Simulation summary

Formula, Symmetry, Case, Theory, Remark, Result, observed
orthorhombic VMoB3, "Amm2, No. 38", "Amm2 ordering, 56% unlike pairs", HSE06 hybrid DFT, doubtful: it includes the strain energy of another functional's geometry, ΔE vs. C2/m order -5.490 meV/atom, -
cubic VCo2Ga, "Fm-3m, No. 225", -, PBEsol+SOC, -, net magnetic moment μ 0.50 Bohr magnetons per atom, saturation moment per atom 0.48 μB (L2_1 Heusler)
monoclinic Li2Y2SiS6, "Cc, No. 9", -, r2SCAN+SOC, -, ΔH_f -1.69 eV per atom, -
orthorhombic Al2NP, "Pmn2_1, No. 31", -, HSE06 hybrid DFT, -, computed band-gap energy 1.04 eV, -
orthorhombic Hg4SSeTe2, "Ama2, No. 40", -, DFT (PBEsol), -, ΔH_f -0.15 eV per atom, -
CoCu6Al7, P2/m, -, HSE06 hybrid DFT, -, computed band-gap energy 0.00 eV, -
CoAs, P63/mmc, -, DFT-LDA, -, ΔH_f -0.33 eV per atom, CoAs (Pnma): formation enthalpy -40.6 kJ/mol (298.15 K)
monoclinic Zr2CoNiSi2, "C2/m, No. 12", -, r2SCAN meta-GGA, -, cell parameter a 9.629 Å; cell length b 3.600 Å; c-axis lattice parameter 5.089 Å; density 6.706 g/cm3; average nearest-neighbor distance 2.463 Å; β (conventional cell) 90.23 °, -
triclinic SrAu2GeS2Se2, "P1, No. 1", -, WC, doubtful: it includes the strain energy of another functional's geometry, ΔH_f -0.59 eV per atom, -
rhombohedral Li3SbSSe3, "R3m, No. 160", -, HSE06 hybrid DFT, -, computed minimum direct energy gap 3.073 eV, -
hexagonal YAgO2, "P6_3/mmc, No. 194", -, r2SCAN-L, -, V/N 16.5 Å^3/atom, -
tetragonal RhGa2, "P4/mmm, No. 123", -, HSEsol, -, computed band-gap energy 0.00 eV, -
trigonal Nb2Cr4Mo3, "P-3m1, No. 164", -, r2SCAN meta-GGA, -, computed band-gap energy 0.00 eV, -
rhombohedral Ag8In3Sn, "R3m, No. 160", uniaxial strain ∥ [0001]: +3%, r2SCAN meta-GGA, -, V/N 20.4 Å^3/atom, -
trigonal SrSbAsO6, "P-31m, No. 162", -, r2SCAN meta-GGA, -, V/N 13.6 Å^3/atom, -
triclinic C8H6I4, "P-1, No. 2", -, r2SCAN+D3(BJ), doubtful, effective mass of electrons 5.31 m_0, -
orthorhombic POI3, "Pmn2_1, No. 31", uniaxial strain ∥ [001]: +0.5%, PBEsol+D3, doubtful: it relaxed to a cell whose proportions differ from the given one's by over 8%, "σ (uniaxial, tension positive) 0.055 GPa", -
TaIrGe, P4/nmm, -, HISS, -, computed band-gap energy 0.00 eV, "TaIrGe (cubic half-Heusler (LiAlSi-type), F-43m): band gap 1.64 eV (ceramic, 300 K, UV-vis diffuse reflectance)"
trigonal SnGeTe3, "P-31m, No. 162", -, r2SCAN+rVV10, -, V/N 31.8 Å^3/atom, -
orthorhombic CaCo2O3, "Cmmm, No. 65", -, HSE06 hybrid DFT, "doubtful: the run may have ended in a false, metastable or unconverged electronic or spin state", largest atomic spin magnetic moment 1.874 Bohr magnetons, -
monoclinic MgLa2FeO6, "C2/m, No. 12", under 2 GPa pressure, r2SCAN meta-GGA, -, largest atomic spin magnetic moment 1.766 Bohr magnetons, -
trigonal BaY2Se3, "P-3m1, No. 164", P-3m1-type ordering, DFT-LDA, -, DOS near E_F (about ±0.4 eV) 0.411 states/eV per atom, -
tetragonal MgIr2Ga2, "P4/mbm, No. 127", under 3 GPa pressure, HSE12s, -, computed band-gap energy 0.00 eV, -
rhombohedral Ti3MoCu3, "R3m, No. 160", under 1.5 GPa pressure, r2SCAN meta-GGA, -, V/N 14.5 Å^3/atom, -
rhombohedral Mg4Cd3Se5Te2, "R3m, No. 160", -, SevenNet-l3i5 (machine-learned potential), -, elastic stiffness c44 25.55 GPa; ν (Hill average) 0.306; longitudinal wave velocity of the polycrystalline aggregate 4.091 km s⁻¹; transverse wave speed c_T in a polycrystalline solid 2.165 km s⁻¹; Debye temperature (elastic) 251.0 K, -
trigonal MnTaNb, "P3m1, No. 156", in the unit cell of TiTaNb, DFT (PBEsol), -, elastic stiffness c13 104.5 GPa; elastic stiffness c33 192.6 GPa; elastic stiffness c44 64.99 GPa; ν (Hill average) 0.336; longitudinal wave velocity of the polycrystalline aggregate 4.179 km s⁻¹; transverse wave speed c_T in a polycrystalline solid 2.078 km s⁻¹, -
tetragonal HfSiTe, "P4/nmm, No. 129", -, rVV10, -, DOS near E_F (about ±0.2 eV) 0.240 states/eV per atom, -
orthorhombic C6H3I3, "P2_12_12_1, No. 19", under 1.5 GPa pressure, r2SCAN+D3(BJ), -, minimum optical phonon frequency ω_min at the Γ point (imaginary modes negative) 25.28 1/cm, -
orthorhombic Na4C4P3N, "Fmm2, No. 42", C2-type ordering, CAM-B3LYP, -, computed band-gap energy 6.78 eV, -
C18H10Cl2O2Se2, P-1, -, r2SCAN+D3(BJ), -, density 2.105 g/cm3; average nearest-neighbor distance 1.275 Å; cell parameter a 3.877 Å; cell length b 8.814 Å; c-axis lattice parameter 11.30 Å; mean distance between the selenium site and the 2 closest atoms 1.893 Å, -
TiPtAl, P63/mmc, -, DFT-LDA, -, ΔH_f -0.95 eV per atom, -
KBaSb, F-43m, -, LAK, -, V/N 48.0 Å^3/atom, -